* SmAgSb2 (P4/nmm): GGA-PBEsol formation energy -0.7 eV atom⁻¹
* Cu₂GeSe₃ (P31m): r2SCAN meta-GGA formation energy -0.2 eV atom⁻¹ [measured: Cu2GeSe3 (Cc): formation enthalpy -173.9 kJ/mol (powder, 298 K, EMF with a solid Cu+ electrolyte)]
* MnFeO₂ (Pnma): r2SCAN+U formation energy -1.7 eV atom⁻¹
* LuHO (P4/nmm): HSE06 hybrid DFT formation energy -2.2 eV atom⁻¹
* Fr₂ZrAs₂ (Pn3̄m): r2SCAN+rVV10 formation energy -0.8 eV atom⁻¹
* RbEuP₂O₇ (R3m): r2SCAN meta-GGA formation energy -2.7 eV atom⁻¹
* LiNiPO4 (Cmcm): r2SCAN+U formation energy -2.3 eV atom⁻¹
* NeTl₂Ca₃O₄ (P3̄m1): r2SCAN+rVV10 formation energy -2.2 eV atom⁻¹
* 2H-WTe₂: r2SCAN+rVV10 formation energy -0.1 eV atom⁻¹ [measured: WTe2 (Pmn21): formation enthalpy -38 kJ/mol, or -0.131 eV/atom (single crystal, 298.15 K, fluorine combustion calorimetry)]
* NaLaTe₄ (P4/nbm): r2SCAN+rVV10 formation energy -1.1 eV atom⁻¹
* Pd₂PtCu (Cmmm): GGA-PBEsol formation energy -0.1 eV atom⁻¹
* VCoP₂ (P3̄m1), spin polarization neglected: r2SCAN meta-GGA formation energy -0.7 eV atom⁻¹
* AgBiP₂Se₆ (R3̄): r2SCAN+D4 formation energy -0.2 eV atom⁻¹
* Ca₂ThI₆ (P3m1): r2SCAN+rVV10 formation energy -1.6 eV atom⁻¹
* Cs₂NiO₃ (C2/c): r2SCAN+U formation energy -1.1 eV atom⁻¹
* BeCN₂H(NH₂) (Cc): GGA-PBE formation energy -0.4 eV atom⁻¹
* P2O5 (P321): r2SCAN+rVV10 formation energy -2.1 eV atom⁻¹ [measured: P4O10 (phase not stated): formation enthalpy -2984 kJ/mol, or -2.209 eV/atom (298 K)]
* Sc₂Ir₃Si₅ (Ibam): r2SCAN meta-GGA formation energy -0.9 eV atom⁻¹
* LiOH·2H₂O (P1): r2SCAN meta-GGA formation energy -1.2 eV atom⁻¹
* Mg₂SiSe₄ (Pna2₁): r2SCAN meta-GGA formation energy -1.0 eV atom⁻¹
* B₂O₃ (R3̄c): r2SCAN+rVV10 formation energy -2.5 eV atom⁻¹ [measured: B2O3 (phase not stated): formation enthalpy -1272.8 kJ/mol, or -2.6383 eV/atom (298 K, crystalline)]
* Cs2WO3Te (C2/m): GGA-PBEsol formation energy -1.8 eV atom⁻¹
* Ru₂O₅ (C2/c): r2SCAN meta-GGA formation energy -1.0 eV atom⁻¹
* Mn₂RhBe₃ (P6₃/mmc): r2SCAN meta-GGA formation energy -0.3 eV atom⁻¹